Simulation summary

According to DFT-PBEsol, orthorhombic CsPbBr3 (Pnma) (+2.4% biaxial strain in the (001) plane) has an average volume per atom of 37.6 Å^3/atom. Experiment gives unstrained CsPbBr3 (Pnma) a volume of 39.83 Å³/atom (diffraction).

At the DFT-PBEsol level, ZrCu5 (F-43m) shows an average volume per atom of 13.1 Å^3/atom.

According to DFT-PBE, ordered Mg0.25Cd0.5Zn0.25Te (No. 156) has a conduction-band effective mass of 0.10 m0.

According to DFT-PBEsol, Ga2 La1 Ni1 (No. 65) (at p = 12 GPa) has an average volume per atom of 17.3 Å^3/atom.

According to rev-vdW-DF2, Cu1 Fe1 Se1 Te1 (No. 25) ((001) biaxial strain, ε = -1.6%) (remark: doubtful) has an average DOS within approximately ±0.4 eV of the Fermi level of 0.442 states/eV per atom.

According to DFT (LDA), ordered Cs0.5Rb0.5I4 (No. 7) has a calculated min. direct gap of 1.472 eV.

At the DFT-PBE level, B20 RuGe (P213) (remark: doubtful: the gap is so narrow that the bands may be crossed or inverted) shows a calculated min. direct gap of 0.245 eV. Experiment gives it a band gap of 0.15 eV (B20 cubic, ceramic, electrical resistivity).

At the DFT-PBEsol level, Ti2MoPtSi4 (Pm) shows an average DOS within approximately ±0.2 eV of the Fermi level of 0.463 states/eV per atom.

According to MACE-MPA-0 (machine-learned potential), Cd4Zn2S3Se3 (P-3m1) has an average volume per atom of 20.8 Å^3/atom.

At the DFT-PBEsol level, Pb4Zr2Sb2O13 (Imm2) shows a hole effective mass m_h* harmonically averaged over directions of 0.889 m0.

At the PET-MAD-S 1.6 (machine-learned potential) level, Hf1 N8 Si5 (No. 82) (remark: doubtful: the cell is unstable against strain in DFT) shows a G_H of 92.48 GPa, a polycrystalline Young's modulus (Hill) of 245.8 GPa, a C11 of 309.2 GPa, a C12 of 246.7 GPa, a C13 of 190.0 GPa and a C33 of 295.5 GPa.

At the revPBE level, Co1 Mn1 Ni3 Pt3 (No. 115) shows an average DOS within approximately ±0.2 eV of the Fermi level of 1.019 states/eV per atom, a spin polarisation in the vicinity of the Fermi level of -62.59 % and a highest spin moment of any atom of 3.871 μ_B.

At the WC level, rock-salt indium monotelluride (at p = 4 GPa) shows an average DOS within approximately ±0.2 eV of the Fermi level of 0.411 states/eV per atom.

At the PET-OMat-S (machine-learned potential) level, Ir2Cl3Br3 (Pm) (remark: doubtful: it includes the strain energy of another functional's geometry) shows a heat of formation of -0.50 eV per atom.

According to DFT-PBE, fluorite-type PtSn2 (Fm-3m) (on the lattice of PtIn2) has a calculated band-gap energy of 0.00 eV.

At the DFT-PBEsol level, rutile titanium dioxide ((001) biaxial strain, ε = +2.4%) shows a calculated min. direct gap of 1.896 eV. Measurements on unstrained TiO2 (rutile, P42/mnm) find a smallest direct gap of 3.2 eV.

According to rev-vdW-DF2, ordered Ti0.5Zr0.5S2 (No. 187) (remark: doubtful: it includes the strain energy of another functional's geometry) has a heat of formation of -1.39 eV per atom.

According to PET-OMAD-S (machine-learned potential), ordered Mg0.5Zn0.5O (No. 65) (remark: without LO-TO splitting) has a top zone-centre optical mode of 584 cm-1.

According to PW91, Mo3 Ta1 (No. 65) has an average DOS within approximately ±0.2 eV of the Fermi level of 0.485 states/eV per atom and a mean Fermi velocity ⟨v_F⟩ of 6.704 10⁵ m/s.

At the DFT-PBEsol level, a 2D sheet of ordered WSe1.5S0.5 (both in-plane lattice constants changed by +0.5%) shows a hole effective mass m_h* harmonically averaged over directions of 0.435 m0, an E_strain of 0.617 meV per atom and an average in-plane stress (tensile positive) of 0.789 N/m.

At the DFT-r2SCAN level, Al4 Ni1 Ru1 (No. 166) shows a D_calc of 4.703 g/cm3, a ⟨d_NN⟩ of 2.464 Å, an a of 4.035 Å, a length of lattice vector c of 20.11 Å and an average of the 10 shortest interatomic distances from the Al site of 2.716 Å.

According to DFT-r2SCAN, Ge6 Se1 Te5 (No. 8) ((001) biaxial strain, ε = -1%) has a longest Ge–neighbour distance in the first coordination sphere of 3.277 Å and an out-of-plane strain ε_⊥ for the (001) orientation of 0.892 %.

According to PBE+D3(BJ), ordered WS0.75Se1.25 (No. 156) ((0001) biaxial strain, ε = -2%) has a conduction-band effective mass of 0.44 m0.

According to DFT (LDA), rutile NiF2 (P42/mnm) (+2% biaxial strain in the (001) plane) (remark: doubtful) has a lowest optical phonon frequency at Γ (imaginary shown as negative) of 121.9 cm-1.